* MgNbCu₄ (F4̄3m, No. 216): PET-OMAD-S (machine-learned potential) formation energy from the elements 0.05 eV per atom
* Rb₃ReO₄ (Imm2, No. 44): AM05 (remark: doubtful: it includes the strain energy of another functional's geometry) formation energy from the elements -1.56 eV per atom
* Ag3AlS4 (I-42m): HSE06 (remark: doubtful: it includes the strain energy of another functional's geometry) formation energy from the elements -0.29 eV per atom
* SrGeSe₂ (Pmc2₁, No. 26): r2SCAN formation energy from the elements -1.28 eV per atom
* NiAsO2 (P1), spins ferromagnetic: r2SCAN formation energy from the elements -0.94 eV per atom
* Sc₅Bi₄S (I4/mmm, No. 139): r²SCAN+SOC (remark: doubtful: it includes the strain energy of another functional's geometry) formation energy from the elements -1.03 eV per atom
* WTi₅Al₂ (P4̄m2, No. 115): PBEsol formation energy from the elements -0.20 eV per atom
* Li3PuO4 (I4/mmm): PBEsol formation energy from the elements -2.55 eV per atom
* ordered Zr₀.₇₅Ti₀.₂₅O₂ (P4̄3m, No. 215): r2SCAN formation energy from the elements -3.68 eV per atom
* NaAg₃HfTe₄ (P4̄3m, No. 215): r2SCAN formation energy from the elements -0.59 eV per atom
* CrRh (Pmma, No. 51): RPA@PBEsol (remark: doubtful: it includes the strain energy of another functional's geometry) formation energy from the elements -0.14 eV per atom
* Sn₃S₄SeTe (P3m1, No. 156): rev-vdW-DF2 formation energy from the elements -0.38 eV per atom
* CaNi₂Ga (P6₃/mmc, No. 194): HSE06 formation energy from the elements -0.38 eV per atom
* Nb₅MnRh₄ (P4/mmm, No. 123): r2SCAN formation energy from the elements -0.32 eV per atom
* bismuth monotelluride (P6₃/mmc, No. 194): r²SCAN+D3(BJ) (remark: doubtful: it includes the strain energy of another functional's geometry) formation energy from the elements -0.01 eV per atom [expt.: BiTe (P-3m1): formation enthalpy -34 kJ/mol (298 K, EMF of concentration cells)]
* Hf₄TiAl₃ (Fmmm, No. 69): SevenNet-l3i5 (machine-learned potential) formation energy from the elements -0.32 eV per atom